Computed values

GGA-PBE predicts that a sheet of WSe2 has an electron affinity of 3.52 eV. r²SCAN predicts that monoclinic Ge₅N₈Sn [Pm] ((100) in-plane biaxial strain of -1%) has a strain energy of 2.512 meV atom⁻¹ and a mean biaxial stress (tension positive) of -3.126 GPa. LDA predicts that a sheet of SnS (-1.5% biaxial strain in its plane) has a valence band maximum below the vacuum level of 4.62 eV. GW (G0W0 from PBE) gives orthorhombic AuCuO (gold copper oxide) [Cmme] a calculated E_gap of 0.50 eV. vdW-DF-cx gives monoclinic CoPdGe₂ (cobalt palladium germanide) [P2₁] ((001) in-plane biaxial strain of -1%) an average DOS within approximately ±0.2 eV of the Fermi level of 0.502 states/eV per atom. GGA-PBE gives tetragonal GaScO₃ (gallium scandium oxide) [I4/mcm] a lowest zone-center optical phonon frequency (negative if imaginary) of -364.4 cm^-1. r²SCAN predicts that orthorhombic CNb₂Si [Pmmn] (external pressure of 8 GPa) has a distance from C to its farthest first-shell neighbor of 2.372 angstrom and a volumetric strain of -3.856 %. r2SCAN+D3(BJ) gives hexagonal CsCdBr₃ (cesium cadmium bromide) [P6₃/mmc] (uniaxial [112̄0] strain of +1%) a calculated E_gap of 3.51 eV. When unstrained CsCdBr3 (P63/mmc) is measured, the optical gap is 4.1 eV (experimental value quoted from earlier work).